1. VTcBr2Cl4 in Cm, No. 8: r2SCAN+U+rVV10 volume 25.4 Å³ per atom
2. cesium copper titanium selenide Cs2Cu2TiSe4 in P4_2/mcm, No. 132: r2SCAN+rVV10 volume 26.8 Å³ per atom [experiment: volume = 27.08 Å³/atom (153 K, diffraction)]
3. cesium copper selenide CsCuSe in Cmcm, No. 63: r2SCAN volume 40.9 Å³ per atom
4. Ba4Ti2O5Cl4 in P4/mmm, No. 123: r2SCAN+U volume 19.8 Å³ per atom
5. lithium iridium boride LiIrB in Fddd, No. 70, no spin: r2SCAN volume 12.2 Å³ per atom [experiment: LiIrB (Fddd): volume = 12.21 Å³/atom (diffraction)]
6. Rb2Au3Tl in Pmma: PBE volume 31.2 Å³ per atom [experiment: volume = 28.76 Å³/atom (293 K, diffraction)]
7. ytterbium zirconium oxide YbZrO3 in R-3, No. 148: r2SCAN volume 13.6 Å³ per atom
8. potassium cobalt fluoride (KCoF3) in P4/mmm, No. 123: PBE volume 13.9 Å³ per atom [experiment: KCoF3 (Pm-3m): volume = 13.49 Å³/atom (diffraction)]
9. Ni3S2 in P21/m: r2SCAN volume 14.3 Å³ per atom [experiment: Ni3S2 (R32): volume = 13.50 Å³/atom (diffraction)]
10. cesium indium chloride Cs3In6Cl in Pm-3m, No. 221: r2SCAN volume 38.3 Å³ per atom
11. yttrium oxyiodide (YOI) in P4/nmm, No. 129: r2SCAN+rVV10 volume 23.6 Å³ per atom
12. Mn2SeS in Pmc21: r2SCAN+rVV10 volume 22.8 Å³ per atom